First-principles data

HSE06 run on B20 RuGe finished: computed direct band gap = 0.714 eV [experimental value: band gap = 0.15 eV (B20 cubic, ceramic, electrical resistivity)]
HSE06 run on Cd3 Hg1 S2 Te2 in P3m1, +2% strain along [0001], no Poisson relaxation (remark: doubtful: the gap is so narrow that the bands may be crossed or inverted) finished: computed direct band gap = 0.129 eV
mTASK run on Br1 Cl2 Ga1 in C2/m finished: computed direct band gap = 5.636 eV
evGW0@r²SCAN run on La2 Rb2 S1 Se3 in P3m1, at the lattice parameters of Cs2La2SSe3 finished: computed direct band gap = 4.181 eV
HSE06 run on Al1 In2 N3 in P3m1, external pressure of 5 GPa finished: computed direct band gap = 1.511 eV
HISS run on PbSc2SnO6 in R3 finished: computed direct band gap = 4.180 eV
rev-vdW-DF2 run on AlB4N5 in I-4, +4.5% biaxial strain in the (001) plane finished: computed direct band gap = 5.246 eV
GW (G0W0@PBEsol) run on Cu4 S6 Si1 Sn1 in Cm, -3.6% (001) biaxial strain finished: computed direct band gap = 0.951 eV [experimental value: unstrained Cu2Sn0.5Si0.5S3 (alloy, Cc): band gap = 1.4 eV]